We ran HSE on C12H12O4 in P21, monoclinic and found that its computed band gap is 2.81 eV.
We ran HSE on Ca2Ni2O5 in Pbam, orthorhombic and found that its computed band gap is 0.00 eV.
We ran r²SCAN on Tl3Y2CrS6 in C2/m, monoclinic and found that its computed band gap is 0.89 eV.
When CsLi2TaSe4 in Ama2, orthorhombic is calculated with HSE, the computed band gap is 3.02 eV.
When C7H8N2O2 in Cc, monoclinic is calculated with HSE, the computed band gap is 2.71 eV. As measured, it has an optical gap of 2.49 eV (powder, diffuse reflectance).
We ran r2SCAN+rVV10 on RbBePaSe4 in P21/m, monoclinic and found that its computed band gap is 0.78 eV.
We ran HSE on Ca2AcSnN in P4/mmm and found that its computed band gap is 0.00 eV.
When Na4HfO4 in P-1, triclinic is calculated with HSE, the computed band gap is 4.42 eV.
We ran r²SCAN on La2Ga6Sn in P-3m1, trigonal and found that its computed band gap is 0.00 eV.
When Na2ErBiS4 in P2/m, monoclinic is calculated with HSE (remark: 4f levels left out), the computed band gap is 2.75 eV.
When Ca2GaIrO6 in C2/m, monoclinic is calculated with HSE, the computed band gap is 1.32 eV.
We ran r²SCAN on Ti3Au2Al3 in Pmmm, orthorhombic and found that its computed band gap is 0.00 eV.
We ran r²SCAN on Y3Au2Ga in P4/mmm, tetragonal and found that its computed band gap is 0.00 eV.
We ran HSE on SrZnAs2O7 in P21/c, monoclinic and found that its computed band gap is 5.11 eV.
We ran HSE on BaGa2As2 in P2/m, monoclinic and found that its computed band gap is 0.53 eV.
We ran HSE on Y2AtCl2 in C2/m, monoclinic and found that its computed band gap is 1.12 eV.
We ran HSE on C20H12Br2N2 in P-1, triclinic and found that its computed band gap is 3.28 eV.
We ran HSE on NaCeNiSe3 in P21/m, monoclinic and found that its computed band gap is 0.24 eV.
We ran HSE on Ga2Po5 in I4/m and found that its computed band gap is 1.01 eV.
When La3Zn3Ge2SbO14 in P321 is calculated with HSE, the computed band gap is 4.77 eV.
We ran HSE on CsAgUTe3 in Cmcm, orthorhombic and found that its computed band gap is 1.53 eV.
We ran HSE on C6H7ClINO4 in P-1, triclinic and found that its computed band gap is 4.59 eV.
We ran r²SCAN on Fe2CoRh in P4/mmm and found that its computed band gap is 0.00 eV.
We ran HSE on InSnF5 in Immm, orthorhombic and found that its computed band gap is 3.64 eV.
We ran r2SCAN+rVV10 on NaScAt4 in P2/m and found that its computed band gap is 1.50 eV.
We ran r²SCAN on NbMnRuGa in F-43m, cubic and found that its computed band gap is 0.00 eV.
When Y2MnScS6 in P21/c, monoclinic is calculated with HSE, the computed band gap is 1.03 eV.
We ran HSE on Cs2NaPO4 in P21/m and found that its computed band gap is 6.22 eV.
When C32H34Cl4O6W2 in P-1 is calculated with HSE, the computed band gap is 3.04 eV.
We ran GW (G0W0@r2SCAN) on Sr6GaN5 in P63/mcm, hexagonal and found that its computed band gap is 1.28 eV.
We ran HSE on CdScInCl6 in P312 and found that its computed band gap is 3.38 eV.
We ran HSE on MgMnO3 in R-3, rhombohedral and found that its computed band gap is 3.88 eV.